First-principles data

Within PBE+D3(BJ), rock salt ClLi(110) (14.6 Å thick film) (remark: doubtful: it includes the strain energy of another functional's geometry) is found to have a specific surface energy of 0.52 J m-2. Within GGA-PBE, 3C-CSi(110) in F-43m (hydrogen-terminated film, 9.2 Å thick) is found to have an electron affinity of 3.09 eV. A two-dimensional crystal of rhombohedral S₆SnTaTi in R3 (1-layer-thick film) was studied in DFT-LDA (remark: doubtful: it includes the strain energy of another functional's geometry), where its E_form equals -0.95 eV/atom. trigonal MgN₆Si₃Zn₂ in P31m was studied in r2SCAN+D3(BJ)-ATM, where its average electron effective mass equals 0.28 m0. Within PET-OMat-S (machine-learned potential), rhombohedral K₃SbSe₄ in R3c is found to have an average volume per atom of 34.1 A^3/atom. As measured, it has a volume of 31.74 Å³/atom (diffraction). Within GGA-PBEsol, rock salt NTi(001) in Fm-3m (18.9 Å thick film) is found to have a calculated band gap Eg of 0.00 eV. In experiments on bulk NTi (rock-salt (B1), Fm-3m), the band gap is 0 eV (a metal, no gap). Within DFT-LDA, a (110) film of BaTe (about 10 Å thick) is found to have an electron affinity of 2.79 eV. Within PET-OMat-S (machine-learned potential), rhombohedral AgBiSe₂ in R-3m is found to have an average volume per atom of 25.2 A^3/atom. Experimentally, AgBiSe2 (R-3m) has a volume of 24.77 Å³/atom (diffraction). hexagonal BiCu₂Sn(11-20) in P-6m2 (4.2 Å thick film) was studied in optB88-vdW (remark: doubtful), where its density of states N(E) averaged over approximately EF ± 0.2 eV equals 0.416 states/eV per atom. A sheet of beta-GaS in P63/mmc (1 layer) was studied in HSE06@PBE, where its electron affinity equals 3.49 eV. A neutral Ru interstitial in Zr4Ru2N in Fd-3m (28-atom cell, from the pure elements) was studied in MACE-MPA-0 (machine-learned potential), where its formation energy E_f equals 4.00 eV. A slab cut parallel to the (100) plane of Ge₂Pt (about 12 Å thick, with copper in place of the outermost germanium) was studied in DFT-LDA, where its density of states N(E) averaged over approximately EF ± 0.2 eV equals 0.473 states/eV per atom. A slab cut parallel to the (110) plane of FePt (about 8 Å thick, with ruthenium in place of the outermost iron) was studied in r²SCAN, where its total magnetic moment per atom equals 1.42 μB/atom. Cobalt-site gold (Au_Co) in trigonal AgCo₂ in P-3m1 (dopant: Au, 25%) was studied in GGA-PBE, where its a equals 2.749 Å, its lattice constant c equals 6.704 Å, its average nearest-neighbor distance at the 12-coordinate dopant site equals 2.811 Å and its per-atom volume change ΔV/V0 equals 9.630 %. A neutral missing selenium atom (v_Se) (site 4 of 4) in monoclinic Pb₂Se₃Sn in P2/m (24-atom cell, chemical potentials of the pure elements) was studied in PET-OMAD-S (machine-learned potential), where its formation energy E_f equals 2.09 eV. tetragonal GaSiTh(100) in I-4m2 (8.3 Å thick film) was studied in r2SCAN+D3(BJ)-ATM, where its specific surface energy equals 1.41 J m-2. Within optB88-vdW, monoclinic As₂Pt(001) in C2/m (11.0 Å thick film) is found to have a density of states N(E) averaged over approximately EF ± 0.2 eV of 0.423 states/eV per atom. Within rev-vdW-DF2, a sheet of 1T-TiSe2 in P-3m1 (2 layers) is found to have a cleaving energy of 0.39 J m-2. Within r2SCAN+D3(BJ), monoclinic ordered Hf₀.₅Ti₀.₅Se₂ in C2/m is found to have an average volume per atom of 23.6 A^3/atom. Within GGA-PBEsol, hexagonal AsCeNi in P6₃/mmc is found to have an a of 4.042 Å and a lattice constant c of 7.857 Å. Within GGA-PBEsol, tetragonal Ga₂MgSc₂(100) in P4/mbm (7.2 Å thick film) is found to have a calculated band gap Eg of 0.00 eV. Within GGA-PBE, hexagonal BCSi₄Ti₁₂ in P-62m is found to have a crystallographic density Dx of 4.526 g/cm³, an average nearest-neighbour interatomic distance of 2.480 Å, an a of 6.760 Å, a lattice constant c of 6.578 Å, a B–neighbour distance averaged over the 6 closest atoms of 2.322 Å and a C–neighbour distance averaged over the 6 closest atoms of 2.273 Å. The (110) surface of Heusler VMn2Al in Fm-3m (8.1 Å film) was studied in GGA-PBEsol (remark: doubtful), where its specific surface energy equals 2.76 J m-2. Within DFT-LDA, cubic ordered In₀.₇₅Ga₀.₂₅Sb in P-43m is found to have a bulk modulus B of 49 GPa. Within PBE+D3(BJ), a two-dimensional crystal of monoclinic S₂Se₂SnTi in C2/m (1-layer-thick film) is found to have a WF of 5.84 eV. Within r²SCAN, cadmium-site gallium (Ga_Cd) (site 1 of 2) in trigonal Cd₂Te₃Zn in P3m1 (1 out of 8) is found to have a calculated max. energy gap near EF of 1.018 eV and a calculated E_LUMO − E_HOMO of 0.000 eV. Iridium-site nickel (Ni_Ir) in A15 IrV₃ (dopant: Ni, 25%) was studied in DFT-LDA, where its density of states N(E) averaged over approximately EF ± 0.4 eV equals 0.963 states/eV per atom. orthorhombic Al₂CoCu in Pmn2₁ was studied in GGA-PBEsol, where its E_form equals -0.34 eV/atom. Within GGA-PBEsol, cubic Au₃Na in Fm-3m is found to have a highest Γ-point phonon frequency of the simulation cell of 230.8 1/cm. Within MACE-MPA-0+D3(BJ) (machine-learned potential), a two-dimensional crystal of tetragonal LiSbSe₂ in P4/nmm (1-layer-thick film) is found to have an E_form of -0.58 eV/atom. trigonal CSi₇ in P3m1 was studied in Tersoff (force field), where its average volume per atom equals 17.3 A^3/atom. Within DFT-LDA, InGa3Se4 in Cm (remark: doubtful: it includes the strain energy of another functional's geometry) is found to have an E_form of -0.52 eV/atom.